First-principles data

At the MACE-MPA-0+D3(BJ) (machine-learned potential) level, Hf3ZrS6Se2 (Cm) shows a volume of 22 Å³ per atom. According to PET-OMAD-S (machine-learned potential), rhombohedral HgZnTe2 (R3m) has a volume of 31 Å³ per atom. According to PET-MAD-S 1.6 (machine-learned potential), trigonal Al2LaGe2 (P-3m1) ((0001) biaxial strain, ε = +0.75%) has a lowest optical phonon at the zone centre (negative if imaginary) of 93.81 cm⁻¹. According to LDA, InGaBi2 (P4/mmm) (+4.5% biaxial strain in the (001) plane, other dimensions held) has a density of states within about 0.2 eV of the Fermi level of 0.541 states/eV per atom, a mean Fermi velocity of 9.272 10⁵ m/s, an energy relative to the unstrained cell of 31.71 meV/atom and a mean in-plane stress, positive in tension of 3.787 GPa. According to WC, trigonal AgLi (P3m1) (under uniaxial strain of +3% in the [11-20] direction, other dimensions fixed) (remark: doubtful) has an energy relative to the unstrained cell of 2.844 meV/atom. According to PBEsol+D3(BJ), In2AlN3 (Cmc21) (at 10 GPa) has a theoretical band gap of 0.9 eV. According to CHGNet 0.3.0 (machine-learned potential), monoclinic Sn4Cu3Au (C2/m) has a volume of 20 Å³ per atom. At the GGA-PBEsol level, cubic ScAs (F-43m) shows an energy relative to the rocksalt structure of 602.0 meV/atom. At the PBE+D3(BJ) level, tetragonal BiInO2 (P4mm) shows a volume of 18 Å³ per atom. At the GGA-PBEsol level, NiMo2 (P-3m1) shows a volume of 14 Å³ per atom. According to SevenNet-0 (machine-learned potential), a nanosheet of CaMgCl4 has a lowest optical phonon at the zone centre (negative if imaginary) of 68.24 cm⁻¹. At the GGA-PBE level, rock-salt ZrN (Fm-3m) shows a density of states within about 0.2 eV of the Fermi level of 0.327 states/eV per atom and a mean Fermi velocity of 10.32 10⁵ m/s. According to GGA-PBEsol, trigonal Ga2BAl3N6 (P31m) ((0001) biaxial strain, ε = +1%) has a lattice constant a of 5.330 Å, a lattice constant c of 4.874 Å, a density of 4.366 g/cm³, a mean distance to the nearest neighbour of 1.779 Å, a shortest distance from Ga to its first shell of neighbours of 1.950 Å and a longest distance from Ga to its first shell of neighbours of 1.993 Å. According to GGA-PBEsol, In (Im-3m) (+2% uniaxial strain along [111], other dimensions held) has a density of states within about 0.2 eV of the Fermi level of 0.455 states/eV per atom, a mean Fermi velocity of 15.08 10⁵ m/s, an energy relative to the unstrained cell of 1.890 meV/atom and a uniaxial stress, positive in tension of 0.968 GPa. According to r²SCAN, TeMoO6 (P4mm) has an electron effective mass of 0.36 electron masses. At the PBE+D3(BJ) level, MoSSe (P-3m1) shows a theoretical band gap of 0.6 eV. Measurements on MoSSe (P3m1) find a band gap of 1.96 eV (film, 1 layer, 13 K, scanning tunnelling spectroscopy). At the PBE+U level, trigonal HfNi5La3O14 (P321) shows a volume of 13 Å³ per atom. At the HSE06@PBE level, CaCNP (R3m) shows a theoretical smallest direct gap of 2.717 eV. At the GGA-PBEsol level, cubic CoFeCrSi (F-43m) (remark: doubtful) shows a magnetic moment of 0.7 μB per atom. Experiment gives CoFeCrSi (alloy, Fm-3m) a saturation moment per atom of 0.705 μB (saturation magnetization). According to GGA-PBEsol, β-Si3N4 (remark: without LO-TO splitting) has a highest zone-center phonon of 1041 cm⁻¹. As measured, Si3N4 (P63/m) has a highest zone-centre phonon of 1047 cm⁻¹ (Raman). According to GGA-PBE, a nanosheet of MoNbO4 (biaxial strain ε∥ = +1.2%) has a work function of 7.7 eV. At the GGA-PBE level, orthorhombic TiGe2 (Immm) shows a lattice constant a of 3.127 Å, a lattice constant b of 3.555 Å, a lattice constant c of 8.830 Å, a density of 6.535 g/cm³, a mean distance to the nearest neighbour of 2.765 Å and a shortest distance from Ti to another atom of 2.765 Å. In experiments on TiGe2 (TiSi2 type, Fddd), the density is 6.69 g/cm³ (X-ray). At the GGA-PBE level, cubic RuTiBa2O6 (Fm-3m) shows a density of states within about 0.2 eV of the Fermi level of 0.246 states/eV per atom and a largest spin moment on one atom of 1.348 μB. According to PET-OMat-S (machine-learned potential), tetragonal Zr2TiHfO8 (I-42m) (under uniaxial strain of +1.5% in the [001] direction, other dimensions fixed) has an energy relative to the unstrained cell of 2.158 meV/atom and a uniaxial stress, positive in tension of 3.938 GPa.